Calculated properties

formula & space group & functional & pressure coefficient of the highest-frequency mode [cm-1/GPa] & Gruneisen parameter of the highest phonon mode & minimum mode Grüneisen parameter γ$_{min}$ (ω ≥ 50 cm-1) & elastic bulk modulus [GPa] & experiment \\
\hline
LaTaO4 & Cmc21 & DFT (r2SCAN) & 2.3 & 0.36 & -0.32 & 127 & - \\
GeAsSe & C2/m & r2SCAN+rVV10 & 3.4 & 0.26 & -0.5 & 24 & - \\
Cu$_{2}$B$_{2}$Se$_{3}$S & C2, #5 & DFT (r2SCAN) & 7.5 & 1.26 & -0.2 & 103 & - \\
cubic Laves phase Ni$_{2}$La & - & DFT (r2SCAN) & 6.3 & 3.21 & 0.7 & 109 & - \\
AgCaP & P$\bar{6}$2m, #189 & DFT (r2SCAN) & 6.1 & 1.67 & 1.04 & 73 & - \\
Sr$_{3}$P$_{6}$O$_{6}$N$_{8}$ & P$\bar{3}$, #147 & DFT (r2SCAN) & 2.3 & 0.17 & 0.08 & 93 & - \\
rubidium cobalt trichloride & P6$_{3}$/mmc, #194 & r2SCAN+U+rVV10 & 10.7 & 0.89 & 0.3 & 24 & - \\
ZnInON & Pca21 & DFT (r2SCAN) & 5.2 & 1.19 & -1.3 & 137 & - \\
Y3MnAu5 & R-3 & DFT (r2SCAN) & 3.8 & 1.97 & 1.1 & 99 & - \\
AlInCu$_{2}$SeS$_{3}$ & P1, #1 & DFT (r2SCAN) & 7.7 & 1.40 & -0.7 & 76 & - \\
Sb3AsS6 & Pmc21 & r2SCAN+rVV10 & 0.0 & 0.00 & -0.4 & 24 & - \\
Co3Ga2Ge & Cmmm & DFT (r2SCAN) & 3.2 & 2.23 & 1.2 & 186 & - \\
Nb$_{3}$Te$_{2}$ & I4/mmm, #139 & r2SCAN+rVV10 & 1.9 & 0.36 & 0.36 & 51 & - \\
CsCl-type CaPd & Pm-3m & DFT (r2SCAN) & 5.0 & 2.00 & 2.0 & 61 & - \\
Gd2HfO5 & Pnma & DFT (r2SCAN) & 3.2 & 0.56 & -1.4 & 129 & - \\
hafnium diphosphide & Pnma, #62 & DFT (r2SCAN) & 2.3 & 0.78 & 0.4 & 136 & - \\
protactinium tetrachloride & I4$_{1}$/amd, #141 & r2SCAN+rVV10 & 7.1 & 0.81 & 0.59 & 37 & - \\
Y2CuB4O10 & P21/c & DFT (r2SCAN) & 4.4 & 0.79 & 0.48 & 200 & - \\
AlCs$_{3}$Ge$_{2}$O$_{7}$ & C2/c, #15 & DFT (r2SCAN) & 4.9 & 0.18 & -0.11 & 33 & - \\
Se$_{2}$S & C2, #5 & r2SCAN+rVV10 & -9.9 & -0.40 & -0.4 & 13 & - \\
Cu3Sn & P63/mmc & DFT (r2SCAN) & 3.8 & 2.11 & 1.4 & 123 & Cu3Sn (Pmmn): bulk modulus = 113.8 GPa (ultrasonic pulse-echo) \\
YAG (Y3Al5O12) & Ia-3d & DFT (r2SCAN) & 4.8 & 1.03 & 0.56 & 187 & bulk modulus = 180 GPa \\
Ta$_{4}$Na$_{2}$O$_{11}$ & R$\bar{3}$c, #167 & DFT (r2SCAN) & 4.3 & 0.80 & -2.6 & 166 & - \\
Zr6NiGa2 & P-62m & DFT (r2SCAN) & 3.5 & 1.80 & 0.1 & 113 & - \\